DFT results

YSc2In3N6 (C2/m, No. 12), +1.5% biaxial strain in the (010) plane; DFT-PBE; conduction-band effective mass 0.21 m_e
CdMnSe2 (C2/m, No. 12); DFT-PBEsol; theoretical E_gap 0.2 eV
HfFeSe (F-43m), +2.4% uniaxial strain along [111]; DFT-PBEsol; N(E_F) 0.104 states/eV per atom; strain energy E_s 4.632 meV per atom; uniaxial stress (tension positive) 3.901 GPa
Co2NiPt2CuAl6 (Pmm2), +1.6% uniaxial strain along [001]; DFT-PBEsol; unit-cell parameter a 3.070 Å; length of lattice vector b 4.062 Å; c lattice constant 12.33 Å; volumetric mass density 8.558 g/cm3; average distance from each atom to its closest neighbor 2.510 Å; minimum first-shell distance around Co 2.456 Å
PbSe, 2D slab, +1.2% biaxial strain in its plane; DFT-PBE; VBM depth below vacuum 4.5 eV
SiO2 (Ima2, No. 46), -2.4% biaxial strain in the (001) plane; DFT-PBEsol; strain energy E_s 7.392 meV per atom; mean in-plane stress (negative in compression) -2.315 GPa
Y3InN4 (Pm-3m, No. 221); PET-MAD-S 1.6 (machine-learned potential); atomic volume 14 Å^3/atom
LiReSbBi (I4/mmm); DFT (r2SCAN) (remark: doubtful: it includes the strain energy of another functional's geometry); ΔE_f 0.3 eV/atom
MgScGaSnN4 (Pm, No. 6); PBE0; theoretical E_gap 3.2 eV
ZrPtS4 (P3m1); GLLB-SC; hole effective mass m_h* harmonically averaged over directions 0.976 m_e
GeSe, 2D slab; DFT (LDA); theoretical E_gap 0.9 eV
four-layer hexagonal BaRuO3, +1.5% biaxial strain in the (0001) plane; PET-OMAD-S (machine-learned potential); strain energy E_s 4.276 meV per atom; mean in-plane stress (negative in compression) 3.337 GPa
IrZrP2 (P4/nmm, No. 129); DFT-PBE (remark: without LO-TO splitting); top zone-centre optical mode 357 cm^-1
GaB5N4P2 (Amm2, No. 38); PBE+D3(BJ); theoretical E_gap 0.2 eV
SnZrS2Se2 (P-3m1, No. 164); optB88-vdW (remark: doubtful: it includes the strain energy of another functional's geometry); ΔE_f -1.0 eV/atom
hexagonal close-packed Ir; DFT-PBE; C13 235.8 GPa; C33 623.4 GPa; C44 101.5 GPa
InAl3O6 (R3, No. 146); DFT-PBE; conduction-band effective mass 0.36 m_e
Tl3GeF7 (P4/mbm), -1.6% biaxial strain in the (001) plane; DFT-PBEsol; conduction-band effective mass 0.51 m_e
Zn2SnSiO6 (R3); rigid-ion Morse (force field); G_VRH 95.87 GPa; E_VRH 250.8 GPa; C11 372.4 GPa; C12 146.9 GPa; C13 135.3 GPa; C33 378.8 GPa
ZnO (F-43m, No. 216); DFT-PBE; atomic volume 12 Å^3/atom; vs expt.: ZnO (P63mc): volume = 11.90 Å³/atom (293 K, diffraction)
CdZnSe2 (P3m1, No. 156); PET-OMAD-S+D3(BJ) (machine-learned potential); lowest zone-center optical phonon frequency (negative if imaginary) 36.98 cm^-1
Cd3Mg4O7 (Imm2, No. 44), -1% uniaxial strain along [010]; DFT (LDA); conduction-band effective mass 0.23 m_e
zinc-blende CdS (F-43m); DFT-PBEsol (remark: doubtful); static dielectric constant 10; vs expt.: CdS (P63mc): static permittivity = 9.12
Ti3W9Al4 (C2, No. 5), +0.8% biaxial strain in the (001) plane; DFT-PBE; atomic volume 16 Å^3/atom
Sr2NbSnO6 (P4/mmm, No. 123); SevenNet-l3i5 (machine-learned potential); bulk modulus B_0 148 GPa
Zn6S5Se (P3m1, No. 156); DFT-PBEsol; static dielectric constant 9
CdSn3S4 (P4mm), at 6 GPa; DFT (r2SCAN); DOS within ~0.2 eV of E_F 0.209 states/eV per atom
ScGaO3 (R3c, No. 161); DFT (LDA); atomic volume 10 Å^3/atom
rock-salt CsH; DFT-PBEsol; G_VRH 7.49 GPa; E_VRH 18.02 GPa; C11 26.25 GPa; C12 2.01 GPa; C44 5.37 GPa
Na6MnV2F18 (P1, No. 1); PBE+U; unit-cell parameter a 4.718 Å; length of lattice vector b 9.615 Å; c lattice constant 9.615 Å
Sc3AlN4 (Pmmm, No. 47), +0.75% biaxial strain in the (100) plane; DFT (r2SCAN) (remark: doubtful: two programs disagree under PBEsol); lowest zone-center optical phonon frequency (negative if imaginary) -130.3 cm^-1
ZnCo3C (Pm-3m, No. 221), on the lattice of MgCo3C; DFT (LDA); magnetization M 0.2 μB per atom